Calculated properties

MgIr2Ge (Fm-3m)
functional: DFT-r2SCAN
cell volume per atom: 14 Å3/atom

GeV2O6 (C2/m)
functional: r2SCAN+U
cell volume per atom: 10 Å3/atom

Ba2SrMgTa2O9 (P-3m1)
functional: DFT-r2SCAN
cell volume per atom: 13 Å3/atom

La2FeInO6 (P21/c)
functional: DFT-HSE06
cell volume per atom: 13 Å3/atom

mercury polonide (HgPo) (F-43m)
functional: r2SCAN+rVV10
cell volume per atom: 38 Å3/atom
measured: HgPo (Fm-3m): volume = 30.52 Å³/atom (diffraction)

Rb2BaTa2O7 (I4/mmm)
functional: DFT-r2SCAN
cell volume per atom: 15 Å3/atom

Sr3(BO3)As (P63/mmc)
functional: DFT-r2SCAN
cell volume per atom: 20 Å3/atom

copper trifluoride (CuF3) (Fd-3m)
functional: DFT-r2SCAN
cell volume per atom: 15 Å3/atom

Rb3Ta5O14 (P-62m)
functional: DFT-r2SCAN
cell volume per atom: 15 Å3/atom

Cs2K3Li3BaMgNi2As4S4 (P-1)
functional: DFT-r2SCAN
cell volume per atom: 25 Å3/atom

indium(II) telluride (InTe) (R3m)
functional: DFT-r2SCAN
cell volume per atom: 38 Å3/atom
measured: InTe (Fm-3m): volume = 29.22 Å³/atom (diffraction)

Zr5C3N2 (R-3m)
functional: DFT-r2SCAN
cell volume per atom: 13 Å3/atom